[MS2] Hf₃S₅Te, free-standing 2D crystal: electron affinity = 5.0 eV
[r2SCAN0] Li₄PCl in R3̄m, +2% (0001) biaxial strain: calculated direct gap E_g,dir = 2.404 eV
[DFT (PBEsol)] NaMgHBr₂ in P2/m: ΔE_f = -1.1 eV/atom
[DFT (PBE)] monoclinic HfO₂, -0.75% (001) biaxial strain: calculated direct gap E_g,dir = 4.079 eV [measured: unstrained HfO2 (monoclinic, P21/c): smallest direct gap 5.61 eV (powder, 300 K, diffuse reflectance)]
[GLLB-SC] ordered Mo₀.₅W₀.₅O₃ in P4mm (remark: doubtful): CBM effective mass = 0.35 m_e
[MACE-MPA-0 (machine-learned potential)] ZnPtAs₂ in R3m: ΔE_f = -0.1 eV/atom
[DFT (PBEsol)] ordered Ta₀.₂₅Nb₀.₇₅P in C2: softest optical mode frequency at q = 0 (negative if unstable) = 140.9 1/cm
[HSE06@PBE] ordered Mg₀.₅Zn₀.₅Se₀.₂₅Te₀.₇₅ in Fmm2, under uniaxial strain of -1.5% in the [100] direction, other dimensions fixed: calculated energy gap = 2.3 eV
[bond-order (force field)] ordered Cd₀.₅Zn₀.₅Te in R3m, under biaxial strain of +2% in the (0001) plane, other dimensions fixed: strain energy = 8.116 meV/atom, average in-plane stress (σ_xx + σ_yy)/2 (tensile > 0) = 1.998 GPa
[rSCAN] TiGe in P63/mmc: N(E) within ~0.2 eV of E_F = 0.278 states/eV per atom
[DFT (PBE)] NbSe₂, free-standing 2D crystal, ε_biax = -1.2% in plane: mean distance to the closest neighbouring atom = 2.606 Å, vertical height h between the lowest and highest atoms = 3.385 Å, shortest Nb nearest-neighbour distance = 2.606 Å, longest Nb bond length in the first coordination shell = 2.606 Å
[DFT-LDA] WReSe₂Te₂ in P6̄m2: N(E) within ~0.2 eV of E_F = 0.438 states/eV per atom
[r2SCAN meta-GGA] Co₃TeO₆ in R3 (remark: not the ground state): maximum atom-resolved spin moment = 2.551 μ_B [measured: ordered moment 2.87 μB (for Co, 1.5 K, neutron powder diffraction)]
[HSE06@PBE] ordered AlP₀.₅As₀.₅ in P4̄m2: calculated energy gap = 1.9 eV
[DFT (PBEsol)] AuInO₂ in P6₃/mmc: volume per atom = 15 Å^3/atom
[r2SCAN+D3(BJ)] InGaNAs in Pm: N(E) within ~0.4 eV of E_F = 0.095 states/eV per atom
[DFT (PBEsol)] ordered Cd₀.₅Zn₀.₅S in P3m1: softest optical mode frequency at q = 0 (negative if unstable) = 35.46 1/cm
[DFT (PBE)] ordered Hf₀.₂₅Zr₀.₇₅N in P4/mmm, -2.4% (001) biaxial strain: a = 3.163 Å, c = 9.261 Å, volumetric mass density = 9.108 g cm⁻³, mean distance to the closest neighbouring atom = 2.237 Å, shortest Hf nearest-neighbour distance = 2.237 Å, longest Hf bond length in the first coordination shell = 2.283 Å
[PET-MAD-S 1.6 (machine-learned potential)] ordered CdS₀.₄Se₀.₂Te₀.₄ in R3m, uniaxially strained by -0.75% along [0001]: volume per atom = 30 Å^3/atom
[rev-vdW-DF2] GeBi3SbTe7 in P3m1, -2.4% uniaxial strain along [11-20] (remark: doubtful: the gap is so narrow that the bands may be inverted): directionally averaged hole effective mass (harmonic mean) = 0.072 m_e
[r2SCAN meta-GGA] CoAg₂Cu in P6̄m2: N(E) within ~0.2 eV of E_F = 0.431 states/eV per atom, avg. Fermi velocity v_F = 6.516 10⁵ m/s, degree of spin polarisation around E_F = -37.49 %, maximum atom-resolved spin moment = 2.101 μ_B
[PET-OMat-S (machine-learned potential)] LiMg6MnO8 in P4/mmm, +2% biaxial strain in the (100) plane: volume per atom = 10 Å^3/atom
[HSE06@PBE] Pb₂SiSe₄ in P2₁/c: calculated energy gap = 2.0 eV
[PET-MAD-S 1.6 (machine-learned potential)] LiNbO3-type LiTaO₃, uniaxially strained by +2% along [112̄0]: strain energy = 2.586 meV/atom, σ (uniaxial, tension positive) = 3.954 GPa